tetragonal ScMn₃Au₁₂ (P4/mmm) by r2SCAN (remark: not the ground state) => net spin moment 0.86 μB per atom
trigonal CsScMnI₆ (P312), -3% (0001) biaxial strain by PBEsol+SOC => net spin moment 0.56 μB per atom
orthorhombic Zr₂Co₃NiSi₄ (C222) by PBEsol => net spin moment 0.02 μB per atom
orthorhombic Co₄RhNiAl₆ (Imm2), -1% [001] uniaxial strain by HSE06 => net spin moment 0.29 μB per atom
IrNiPd4 (Amm2) by TM => net spin moment 0.37 μB per atom
orthorhombic MgV₂O₅ (Cmcm), +2.4% [001] uniaxial strain by PBEsol => net spin moment 0.25 μB per atom
monoclinic NaMnSi₂O₆ (C2/c), spins antiparallel between neighbouring (001) planes by LAK => net spin moment 0.00 μB per atom
Heusler FeCo₂Ge, -3% (110) biaxial strain by LDA => net spin moment 1.23 μB per atom; vs experiment: unstrained FeCo2Ge (full-Heusler, Fm-3m): saturation moment per atom = 1.385 μB
tetragonal Y₂CoNi₄Si₃ (P4̄m2), at p = 2 GPa by r2SCAN => net spin moment 0.24 μB per atom
tetragonal Fe₂Pd₉Bi (I4/mmm), I4/mmm atomic arrangement with 56% mixed pairs by PBEsol => net spin moment 0.74 μB per atom
tetragonal ScCu₂O₄ (I4₁/a), lattice fixed to that of GdCu₂O₄ by HISS => net spin moment 0.14 μB per atom
orthorhombic RbPrCdSe₃ (Cmcm) by HSE06 => net spin moment 0.33 μB per atom
tetragonal FeI₄ (I4̄2m) by HSE06+D3(BJ) (remark: doubtful: it relaxed to a cell whose proportions differ from the given one's by over 8%) => net spin moment 0.80 μB per atom
trigonal Fe₂In (P3̄m1) by LDA+SOC => net spin moment 1.53 μB per atom
YMn2C2 (I4/mmm), spins alternating (100) planes by PBEsol => net spin moment 0.00 μB per atom
monoclinic ZrVSi₂O₇ (C2), FM state by PBEsol => net spin moment 0.27 μB per atom
tetragonal Hf₃VCo₄ (P4/mmm) by r2SCAN-L => net spin moment 0.62 μB per atom
Co3Pd2Fe3 (P3m1) by AM05 => net spin moment 1.66 μB per atom
cubic EuRh₂ (Fd3̄m), -3.6% (001) biaxial strain by PBEsol => net spin moment 2.10 μB per atom
tetragonal Fe₂PtNiN (P4/mmm), at p = 5 GPa by PBEsol => net spin moment 1.20 μB per atom
orthorhombic TaRuCoCu (Pmmm) by r2SCAN+SOC => net spin moment 0.23 μB per atom
cubic Ba₂RuZnO₆ (Fm3̄m) by PBEsol+SOC (remark: not the ground state) => net spin moment 0.20 μB per atom
rhombohedral Mn₃WO₆ (R3̄), -0.5% [112̄0] uniaxial strain by LDA (remark: not the ground state) => net spin moment 1.50 μB per atom
trigonal InMnGaCl₆ (P312) by TASK => net spin moment 0.56 μB per atom
monoclinic Rh₂NiAg₃ (C2/m) by PBEsol => net spin moment 0.11 μB per atom
rhombohedral Mn₃NiSi₄ (R3) by r2SCAN => net spin moment 0.62 μB per atom
cubic VRhTe (F4̄3m) by SOGGA => net spin moment 0.67 μB per atom
trigonal MgMoF₆ (P3̄1c), +1.6% (0001) biaxial strain by HSE12s => net spin moment 0.25 μB per atom
rhombohedral Zn₂Fe₃Ge (R3̄m), lattice fixed to that of Mg₂Fe₃Ge by r2SCAN => net spin moment 1.22 μB per atom
hexagonal FePdS₂ (P6̄m2) by OFR2 => net spin moment 0.45 μB per atom
trigonal Rb₃ErV₂O₈ (P3̄m1), lattice fixed to that of K₃ErV₂O₈ by HSE06 => net spin moment 0.21 μB per atom
trigonal K₂PuCl₆ (P3̄m1) by PBEsol+SOC => net spin moment 0.41 μB per atom